Computed values

We ran HSE06+D3(BJ) on CuInSe2 (copper indium selenide) in Pm (P = 0.5 GPa) and found that its theoretical smallest direct gap is 0.930 eV. Experimentally, CuInSe2 (chalcopyrite, I-42d) at ambient pressure has a band gap of 1.0 eV (direct).
When GaPSiTe in P3m1 is calculated with HSEsol, the theoretical smallest direct gap is 1.062 eV.
When TlAsTe2 in R3m is calculated with hybrid DFT (HSE06), the theoretical smallest direct gap is 0.999 eV.
We ran DD-r²SCANH on Ba2GaNbO6 (barium gallium niobium oxide) in Fm-3m and found that its theoretical smallest direct gap is 5.573 eV.
We ran DFT (LDA) on TiSi4C5 in I-4 and found that its theoretical smallest direct gap is 1.882 eV.
When Sr2ZrO4 (strontium zirconium oxide) in Pbam is calculated with GW (G₀W₀@PBEsol), the theoretical smallest direct gap is 5.144 eV.
We ran DFT (r2SCAN) on LiMgGaO3 (lithium magnesium gallium oxide) in Imm2 and found that its theoretical smallest direct gap is 4.298 eV.
We ran DD-PBE0 on Na2LaO6I in R-3 (biaxially strained by -2% in the (11-20) plane) and found that its theoretical smallest direct gap is 6.100 eV.
We ran HISS on CuHg2InSe4 (copper mercury indium selenide) in Cm and found that its theoretical smallest direct gap is 0.680 eV and its hole mass (harmonic mean over directions) is 0.212 m_e.
We ran hybrid DFT (HSE06) on Li2BaSiS4 in I-42m and found that its theoretical smallest direct gap is 3.726 eV.
When Li2ScO2F in P-3m1 is calculated with hybrid DFT (HSE06), the theoretical smallest direct gap is 6.652 eV.
When Pt3S2Se4 in P3m1 (fixed Sn3S2Se4 cell) is calculated with hybrid DFT (HSE06), the theoretical smallest direct gap is 1.245 eV.
We ran hybrid DFT (HSE06) on scheelite-type NaBiW2O8 in I-4 and found that its theoretical smallest direct gap is 4.816 eV. In the lab, NaBiW2O8 (alloy, I41/a) shows a band gap of 3.6 eV (10 K, optical transmission).
When Zr3N4 (zirconium nitride) in R-3m is calculated with AM05, the theoretical smallest direct gap is 1.039 eV. In experiments on Zr3N4 (cubic Th3P4 type, I-43d), the band gap is 1.6 eV (direct; spectroscopy combined with theory, soft X-ray spectroscopy).
We ran DFT-PBEsol on SnPAsO6 in P312 and found that its theoretical smallest direct gap is 2.381 eV.
When RaS2 in C2/c (-1.6% biaxial strain in the (001) plane) is calculated with hybrid DFT (HSE06), the theoretical smallest direct gap is 2.780 eV, the energy relative to the unstrained cell is 2.615 meV/atom and the mean in-plane stress, positive in tension is -0.789 GPa.
When B1 GaN is calculated with r²SCAN+rVV10, the theoretical smallest direct gap is 3.454 eV. In experiments on GaN (wurtzite, P63mc), the band gap is 3.4 eV (optical).
We ran DFT (LDA) on SnSi7 (tin silicide) in I-42m and found that its theoretical smallest direct gap is 0.529 eV.
We ran DFT (r2SCAN) on YCuOTe in P4/nmm and found that its theoretical smallest direct gap is 2.237 eV.
When RbKNa2Se2 in P4mm is calculated with hybrid DFT (HSE06), the theoretical smallest direct gap is 2.968 eV.
We ran DFT-PBEsol on Ra2LaSbO6 in R-3 and found that its theoretical smallest direct gap is 3.878 eV.
When Mg2SeTe in P3m1 (biaxially strained by -1% in the (0001) plane) is calculated with BLYP+D3(BJ), the theoretical smallest direct gap is 2.089 eV.
When TiSeTe in P63mc (on the lattice of ZrSeTe) is calculated with HSE06+D3(BJ) (remark: doubtful: the gap is so narrow that the bands may be crossed or inverted), the theoretical smallest direct gap is 0.306 eV.
When BiAlF6 in R-3 is calculated with DD-RSH-CAM, the theoretical smallest direct gap is 10.03 eV.
When Al2NP in Pmc21 (-3% biaxial strain in the (010) plane) is calculated with DFT-PBEsol, the theoretical smallest direct gap is 0.414 eV.
We ran mBEEF on half-Heusler TiPtGe (biaxially strained by -3% in the (110) plane) and found that its theoretical smallest direct gap is 1.858 eV.
When Au2ZnSnSe3S in Cm is calculated with hybrid DFT (HSE06), the theoretical smallest direct gap is 0.500 eV and the hole mass (harmonic mean over directions) is 0.168 m_e.
When BeCdZn2S4 (beryllium cadmium zinc sulfide) in R3m (biaxially strained by +1.5% in the (0001) plane) is calculated with DFT (r2SCAN), the theoretical smallest direct gap is 2.313 eV.
We ran hybrid DFT (HSE06) on NaBiTi2O6 (sodium bismuth titanium oxide) in Imm2 (fixed NaBiHf2O6 cell) and found that its theoretical smallest direct gap is 4.258 eV. Experiment gives unstrained Na0.5Bi0.5TiO3 (alloy, R3c) an optical gap of 3.03 eV (ceramic, UV-visible).
When Al5P2As2Sb in R3m is calculated with HISS, the theoretical smallest direct gap is 1.896 eV and the hole mass (harmonic mean over directions) is 0.290 m_e.
When MgBiSbF12 in P1 (biaxially strained by +3% in the (001) plane) is calculated with HSE12, the theoretical smallest direct gap is 5.614 eV.
We ran DD-RSH-CAM on IBr3 in P-1 (P = 3 GPa) and found that its theoretical smallest direct gap is 2.044 eV.